Computed values

MnTeS₂ in R-3m, rhombohedral, +1% equibiaxial strain in (0001)
functional: r²SCAN
remark: doubtful
volume per atom: 22.5 Å3/atom

intermetallic InBi in P-6m2, hexagonal, uniaxial strain ε = -2% along [0001]
functional: r²SCAN
volume per atom: 29.5 Å3/atom
experimental value: unstrained InBi (P4/nmm): volume = 29.88 Å³/atom (diffraction)